Crystal; Space group; Case; Theory; Remark; Theoretical band gap [eV]; experiment
CrMo5Ti2N8; P3m1; (0001)-plane biaxial strain: +3%; PBE; -; 0.00; -
ordered Mg0.5Hg0.5S; R3m; -; revPBE+D3(BJ); -; 0.93; -
Mg2CdSe3; P-3m1; -; HSE06; -; 1.72; -
SnZnTe2; P4mm; -; LDA; -; 0.00; -
Ni9Fe2Mn; Cmmm; (100)-plane biaxial strain: +1.5%; PBE; -; 0.00; -
AlFeLa2O6; R-3; -; HSE06; doubtful: the step to a band edge, which was taken from another method's bands, may not hold here; 3.44; -
tetragonal TiPbO3; -; (001)-plane biaxial strain: +1.6%; GW (G0W0 from LDA); -; 3.12; -
AlLaO3; P3m1; -; revPBE; doubtful: it relaxed to a cell whose proportions differ from the given one's by over 8%; 1.82; AlLaO3 (amorphous): band gap = 5.6 eV
ordered Ba0.5Ca0.5TiO3; P4/mmm; (110)-plane biaxial strain: -2.4%; PBE; -; 1.80; -
hexagonal GeSb4Te7; P-3m1; +2% (0001) biaxial strain, out-of-plane dimension fixed; PBE0@PBE; doubtful: the step to a band edge, which was taken from another method's bands, may not hold here; 0.73; GeSb4Te7 (amorphous): optical gap = 0.5 eV (film, optical transmission)
KLaHf2O6; Amm2; -; HSE06@PBE; -; 5.57; -
ordered Mg0.5Zn0.5SnO3; R3; -; HSE06@PBE; -; 3.76; -
Zr3Ge3N8; R3; -; PBEsol; -; 2.22; -
GaS; R-3m; ε_[1-100] = -1%, uniaxial; rev-vdW-DF2; -; 1.41; GaS (3-layer polytype, R-3m): band gap = 2.55 eV (film, room-temperature photoluminescence)
ordered MoS1.5Te0.5; -; 2D sheet; GLLB-SC; -; 1.95; -
GaN; P63/mmc; -; GW (G0W0 from PBE); -; 1.85; GaN (2H, P63mc): band gap = 3.39 eV (300 K)